- Ba2 Rh2 Sn1 in C2/c: r²SCAN bulk elastic modulus 58 GPa
- Mg2Ge3O8 in C2/m: r2SCAN+rVV10 modulus of rigidity 62 GPa, elastic modulus (E) 164 GPa
- Al1 Ge1 Mn6 in P4/mmm: r²SCAN mass per unit volume 6.39 g/cm³, energy relative to competing phases 4 meV atom⁻¹, cohesive energy 3.52 eV per atom, total DOS at the Fermi energy 0.49 per eV per atom
- As1 In1 Te1 Zn1 in R3m, temperature: 600, carriers: holes, doping: 19: phonons at Γ and the response to a field (r2SCAN+rVV10) total (electronic + ionic) dielectric constant passed to AMSET 12.9, polar phonon effective energy ħω_eff 25 meV
- Pt3 Si1 in Pnma: r²SCAN modulus of rigidity 49 GPa, elastic modulus (E) 136 GPa
- Mg1 Ni4 Y1 in F-43m: r²SCAN middle principal plasma frequency normalised by the highest 1, fraction of incident solar radiation absorbed by a flat surface 37 %, T_vis (daylight, 10 nm thick film) 31 %, Q_LSP (−ε′/ε″) at 800 nm 0.316, optical reflectivity at a wavelength of 800 nm 67 %, variation of reflectance R with polarisation at 800 nm 0 points
- Nb3 Rh7 in C2/m: r²SCAN modulus of rigidity 123 GPa, elastic modulus (E) 319 GPa
- Mn5Co6Si in Immm, (100) surface: r²SCAN work function φ 4.5 eV
- Bi4 Nd5 Te1 in I4/m: r2SCAN+rVV10 mass per unit volume 8.33 g/cm³, energy relative to competing phases 0 meV atom⁻¹, total DOS at the Fermi energy 0.24 per eV per atom
- Hf2 O1 in P-31m: phonons alone in r2SCAN, at 300 K electronic mean free path ℓ at T = 300 K calculated with r²SCAN 9.3 nm
- Al1 Ga1 Sb2 in I-42d: HSEsol theoretical E_gap 1.4 eV
- Ge1 Li2 O4 Rb2(101) slab in P-1: r2SCAN+rVV10 surface energy σ 0.5 J m-2
- Cu1 Ga7 Sr2(100) slab in P4mm: r²SCAN surface energy σ 0.9 J m-2
- A15 Nb3Os: G₀W₀@r2SCAN G0W0 electron lifetime at 2 eV 8.7 fs, inelastic mean free path (IMFP) of 2 eV electrons from G₀W₀ 3.1 nm, inelastic mean free path (IMFP) of 5 eV electrons from G₀W₀ 0.8 nm, hot-hole lifetime at 2 eV (G0W0) 6.3 fs, hot-hole inelastic mean free path λh at 2 eV from one-shot GW 1.51 nm
- Bi2TeO6 in Cmce: r2SCANh electronic contribution to the dielectric constant 5.10, frequency of the lowest-lying optic mode at the zone centre -112 cm^-1, wavenumber of the highest vibrational mode at the Brillouin zone center with TO–LO splitting 845 cm^-1
- Mg1 Se1 Te1 Zn1 in R3m: r2SCAN+rVV10 theoretical E_gap 2.2 eV
- O6 V1 Y3 in Cmc2_1: r²SCAN mass per unit volume 5.13 g/cm³, energy relative to competing phases 69 meV atom⁻¹, cohesive energy 6.92 eV per atom
- P3 Pd2 Sr3(10-10) slab in P-62m: r²SCAN surface energy σ 0.8 J m-2
- Ca2 O3 Sr1 in P-3m1: Boltzmann equation in r2SCAN relative coherence contribution to the lattice thermal conductivity at 300 K (BTE, r2SCAN) 2.78 %, ratio of κL in the most conductive direction to that in the least conductive at 300 K (Boltzmann transport, r²SCAN) 1.15, lowest directional κL at 300 K (r2SCAN) 8.26 W/(m·K), average phonon linewidth-to-frequency ratio at 300 K from the Boltzmann transport equation with r2SCAN 2.13 %, isotropic average of the lattice thermal conductivity tensor at 300 K (Boltzmann transport, r2SCAN meta-GGA) 9.09 W/(m·K)
- Cd4 K3 Pt4 in I-43m: r²SCAN mass per unit volume 7.86 g/cm³, energy relative to competing phases 25 meV atom⁻¹, cohesive energy 2.99 eV per atom, total DOS at the Fermi energy 0.36 per eV per atom
- Cd1 Mg3 Te4 in P-4m2: r2SCAN's bands fitted to HSE06's (with spin-orbit coupling) Eg of the adopted band structure in HSE06 with spin-orbit interaction 2.50 eV
- La2CoSb4 in P-4m2: r²SCAN mass per unit volume 6.96 g/cm³, energy relative to competing phases 79 meV atom⁻¹, cohesive energy 4.10 eV per atom, total DOS at the Fermi energy 0.45 per eV per atom
- N2 O1 Si2 in Cmc2_1, temperature: 300: self-consistent phonons (a learned potential corrected by r2SCAN+rVV10, on DFT's structure as the potential relaxed it when warm) lowest static phonon frequency in the supercell at 300 K (SCPH, r2SCAN-corrected potential) 72 cm^-1, lowest cell-doubling ω_static (SCPH, 300 K, r2SCAN-corrected MLP) 84 cm^-1, static ω(Γ) of the lowest optical branch at T = 300 K (SCPH, ML potential corrected to r2SCAN) 185 cm^-1, static frequency of the lowest zone-center optical phonon, if polar, at 300 K (SCPH, r2SCAN-corrected potential) 185 cm^-1, degree of anharmonicity at 300 K with zero-point vibrations included (SCPH, ML potential corrected to r2SCAN) 0.17, SCPH atomic volume at 300 K using an r2SCAN-corrected potential 11.86 Å3/atom [experimental value: volume 11.76 Å³/atom (diffraction)]
- Nb2 W3 in I4/mmm: r2SCAN+rVV10 middle principal plasma frequency normalised by the highest 1, fraction of incident solar radiation absorbed by a flat surface 35 %, T_vis (daylight, 10 nm thick film) 19 %, Q_LSP (−ε′/ε″) at 633 nm 0.13, optical reflectivity at a wavelength of 633 nm 59 %, variation of reflectance R with polarisation at 633 nm 0 points